DFT results

crystal	symmetry	case	functional	remark	result	expt.
ScBiFe2O6	R3	-4.5% biaxial strain in the (0001) plane, other dimensions held	LDA	-	electronic density of states near the Fermi level (within about 0.2 eV) 0.600 states/eV per atom; spin polarization near the Fermi level -85.16 %; maximum site-projected spin moment 0.890 μB; elastic strain energy 37.75 meV atom⁻¹; mean in-plane stress (negative in compression) -18.12 GPa	-
TaVO5	Pmc21	-	PBEsol	doubtful: it relaxed to a cell whose proportions differ from the given one's by over 8%	V/N 15.6 A^3/atom	TaVO5 (Pnma): volume = 16.19 Å³/atom (diffraction)
Hf6CN5	P-3m1	-1% uniaxial strain along [1-100]	PBEsol	-	V/N 11.4 A^3/atom	-
CaHfNi2C2	P-4m2	-3% biaxial strain in the (001) plane	PBE	-	computed band-gap energy 0.00 eV	-
Pb3HfTi2O9	Cmmm	at 6 GPa	r2SCAN	-	a 5.597 angstrom; unit-cell edge length b 16.78 angstrom; unit-cell parameter c 3.980 angstrom; mass density 9.239 g/cc; mean nearest-neighbour (NN) spacing 2.085 angstrom; shortest center-to-vertex distance in the O coordination polyhedron 1.904 angstrom	-
La2O2Te	I4/mmm	-2% biaxial strain in the (001) plane	TPSS	-	computed band-gap energy 2.02 eV	-
Cu2H	C2/m	-	optB86b-vdW	-	electronic density of states near the Fermi level (within about 0.2 eV) 0.157 states/eV per atom; mean Fermi speed 9.464 10⁵ m/s	-
FeCoNi	P3m1	+2% uniaxial strain along [0001], other dimensions held	PBEsol	-	mean nearest-neighbour (NN) spacing 2.457 angstrom; shortest center-to-vertex distance in the Co coordination polyhedron 2.457 angstrom; largest Co–ligand distance in the first coordination shell 2.534 angstrom	-